Computed values

1. Cd₆S₅Se (Pmm2): Stillinger-Weber (force field) volume 25.3 Å³/atom
2. ordered CdS₀.₄Te₀.₆ (I4̄m2): SCAN+rVV10 volume 30.3 Å³/atom
3. CdHg4Se3Te2 (Imm2): SOGGA volume 30.7 Å³/atom
4. D019 WCo₃ (P6₃/mmc), -1% [0001] uniaxial strain: GGA-PBEsol volume 11.1 Å³/atom [expt.: unstrained WCo3 (P63/mmc): volume = 11.69 Å³/atom (diffraction)]
5. ordered Rb₀.₅Cs₀.₅Br (R3̄m): r2SCAN0+SOC volume 44.8 Å³/atom
6. RbC₂N₂Br (C2/m), (001) in-plane biaxial strain of -1.5%: GGA-PBEsol volume 27.9 Å³/atom
7. Mo4AlSnC2 (P-6m2): r2SCAN+SOC volume 14.0 Å³/atom
8. ordered Cd₀.₂₅Hg₀.₂₅Zn₀.₅Te (Cm), +1% [100] uniaxial strain: PET-OMat-S (machine-learned potential) volume 33.1 Å³/atom
9. Ge₂AlTaO₆ (R3̄m): r²SCAN volume 11.9 Å³/atom
10. Ni3Sn (P63/mmc): DFT-LDA volume 12.1 Å³/atom [expt.: volume = 12.89 Å³/atom (diffraction)]
11. double perovskite Rb₂NaInF₆: GGA-PBEsol volume 16.4 Å³/atom
12. Sn₂BiSbSe₅ (Cm): MS-B86bl volume 29.4 Å³/atom
13. W4SiC3 (Fmm2): PET-MAD-S 1.6 (machine-learned potential) volume 11.7 Å³/atom
14. Ba₃Sr₃P₃ICl₂ (Cm), (001) in-plane biaxial strain of -2.4%: HSE volume 33.7 Å³/atom
15. ZnLaSn (P4/nmm): r²SCAN volume 26.2 Å³/atom
16. A15 V3Sn (Pm-3n): DFT-LDA volume 14.4 Å³/atom [expt.: volume = 15.44 Å³/atom (diffraction)]
17. LuZr₃N₄ (Pm3̄m): OFR2 volume 12.1 Å³/atom
18. Pb₂TaO₄ (I4/mmm), at p = 2 GPa: MACE-MPA-0 (machine-learned potential) volume 15.6 Å³/atom
19. HgCd3S3Te (R3m): r²SCAN volume 27.7 Å³/atom
20. monoclinic Cu₂SiS₃ (Cc), +3.6% [001] uniaxial strain: r2SCAN+D4 volume 17.4 Å³/atom
21. PdGeSi (I4mm): GGA-PBEsol volume 15.5 Å³/atom
22. VPt₃ (Fmmm): GGA-PBEsol volume 14.4 Å³/atom [expt.: VPt3 (Pm-3m): volume = 14.49 Å³/atom (diffraction)]
23. Ga₃NP₂ (Imm2), (001) in-plane biaxial strain of +1.6%: MS-PBEl volume 17.4 Å³/atom
24. TiTe₂ (P6₃mc): rVV10 volume 28.4 Å³/atom [expt.: TiTe2 (P-3m1): volume = 26.76 Å³/atom (diffraction)]
25. WPt₃ (I4/mmm): GGA-PBEsol volume 15.0 Å³/atom
26. Ta2Ru (I4/mmm): HSE volume 16.4 Å³/atom
27. RuCo2Al3 (P4/mmm): MS1 volume 12.0 Å³/atom
28. TiZrSnS₂Se₄ (Cm): rVV10 volume 24.5 Å³/atom
29. ordered Mg₀.₅Cd₀.₅S₀.₅Te₀.₅ (Pmm2), (001) in-plane biaxial strain of -4.5%: PET-MAD-S 1.6+D3(BJ) (machine-learned potential) volume 27.4 Å³/atom
30. La2OS2 (Ibam): DFT-LDA volume 21.4 Å³/atom
31. LiCo₂IO₆ (R3): GGA-PBEsol volume 9.7 Å³/atom
32. chalcopyrite CdSnP₂ (I4̄2d): HSE volume 25.5 Å³/atom